Simulation summary

| Formula | Space group | Case | lab value | Functional | Remark | Result |
|---|---|---|---|---|---|---|
| Au4Tl2Si | C2/m, No. 12 | - | - | r2SCAN meta-GGA | - | incompressibility 65 GPa |
| Sr4V4O11 | Cmmm, No. 65 | - | - | HSE06 hybrid DFT | - | theoretical band-gap energy 0.46 eV |
| coesite (silicon dioxide) | - | (010)-oriented surface | SiO2 (amorphous): mean surface energy 0.259 J/m² (296 K, surface enthalpy, dried precipitated silica gel, heat of solution calorimetry) | r2SCAN+rVV10 | - | surface energy 1.67 J/m² |
| cadmium thiogallate (CdGa2S4) | - | - | band gap 3.44 eV (single crystal, photoelectric measurements) | HSE06 hybrid DFT | - | theoretical band-gap energy 3.27 eV |
| Y2FeAl3 | R-3m, No. 166 | - | - | r2SCAN meta-GGA | - | theoretical band-gap energy 0.00 eV |
| InSnO3 | P-31m, No. 162 | - | - | PBEsol, with HSE06's band energies | - | μ(m*_DOS/m_0)^(3/2) for electrons 26 cm²/Vs; electron mobility along the c axis 210 cm²/Vs |
| C40 titanium disilicide | - | - | TiSi2 (Fddd): formation enthalpy -170.9 kJ/mol (powder, high-temperature calorimetry) | r2SCAN meta-GGA | - | formation energy -0.51 eV/atom |
| Rb2OsO5 | I4mm | - | - | r2SCAN with the gap of HSE06, with independent particles | - | film extinction coefficient at 193 nm 1.11; index of refraction of the film at 193 nm 1.96; absorber thickness for OD = 3 at λ = 193 nm 95 nm |
| Zn4TeS3 | Pmn21, No. 31 | - | - | perturbation theory (r2SCAN) | - | high-frequency dielectric constant ε_∞ used in the AMSET calculation 6.0 |
| Y4PtCu3 | Pmm2, No. 25 | - | - | Meep, on r2SCAN | - | wire grid polarizer contrast ratio at 365 nm 19.4 dB; wire-grid transmission for the passed polarisation at 365 nm 64 % |
| ZrSn2 | Fddd, No. 70 | - | - | r2SCAN+rVV10, from the optical spectrum | - | free-carrier plasma frequency ω_p 4.73 eV |
| indium tellurate | P42/mnm, No. 136 | - | - | r2SCAN meta-GGA | - | maximum directional lattice thermal conductivity at 300 K from the Boltzmann transport equation with r2SCAN 20.50 W/mK |
| lanthanum monogermanide | Cmcm, No. 63 | - | - | r2SCAN meta-GGA | - | largest site-resolved magnetic moment 0.14 μB; saturation magnetization 0.00 T; absolute value of the spin polarization at E_F 0.00 %; energy change from FM to the most stable non-FM ordering -11 meV per magnetic atom |
| ZrNbP | Pnma, No. 62 | - | - | G0W0 from r2SCAN | - | hot-electron lifetime at 2 eV (G0W0) 9.8 fs; inelastic mean free path (IMFP) of 2 eV electrons from G₀W₀ 3.2 nm; inelastic mean free path (IMFP) of 5 eV electrons from G₀W₀ 0.5 nm; G0W0 hole lifetime at 2 eV 9.4 fs; G0W0 hole inelastic mean free path at 2 eV 1.4 nm |
| Sc4PtGa3 | Im-3m, No. 229 | (110)-oriented surface | - | r2SCAN meta-GGA | - | surface energy 1.15 J/m² |
| Gd2Mn2C3 | C2/m, No. 12 | - | - | r2SCAN+DMFT at 600 K with a fixed double counting, paramagnetic, with an assumed rate for phonons | with mostly assumed scattering | electrical resistivity at 600 K from dynamical mean-field theory 104 micro-ohm cm; DMFT thermopower in the paramagnetic state at 600 K -4 μV/K |